At the PET-OMat-S (machine-learned potential) level, BaCaRh2Ge2 [P4mm] shows a volume of 24.6 A^3/atom. At the r2SCAN meta-GGA level, GaHg2Ca3 [No. 123] shows a volume of 25.8 A^3/atom. At the SevenNet-l3i5 (machine-learned potential) level, PtRhTi2Si2 [No. 187] (remark: doubtful: it relaxed to a cell whose proportions differ from the given one's by over 8%) shows a volume of 14.7 A^3/atom. According to PET-OMAD-S (machine-learned potential), SnIn3 [No. 59] (remark: doubtful: it relaxed to a cell whose proportions differ from the given one's by over 8%) has a volume of 25.9 A^3/atom. At the r2SCAN+rVV10 level, FeAsTe [P21/c] shows a volume of 17.7 A^3/atom. According to rVV10, InAl3O4Cl4 [No. 42] has a volume of 16.4 A^3/atom. According to TM, Ga5PAs4 [No. 119] ((001) in-plane biaxial strain of +1.6%) (remark: doubtful: the cell may not be fully relaxed) has a volume of 22.3 A^3/atom. Measurements on unstrained TaAl3 (I4/mmm) find a volume of 15.75 Å³/atom (293 K, diffraction). At the HSE06 hybrid DFT level, D022 TaAl3 [I4/mmm] (-1% biaxial strain in the (001) plane) shows a volume of 15.4 A^3/atom. According to DFT (PBEsol), YLaMg4 [No. 216] ((110) in-plane biaxial strain of -3%) has a volume of 25.3 A^3/atom. According to r2SCAN+rVV10, HfPbGe2O8 [Pmmm] has a volume of 11.2 A^3/atom. According to r2SCAN meta-GGA, NbAlO4 [No. 30] (+2.4% uniaxial strain parallel to [100]) has a volume of 10.2 A^3/atom. At the DFT (PBEsol) level, AgHf2 [No. 139] shows a volume of 19.9 A^3/atom.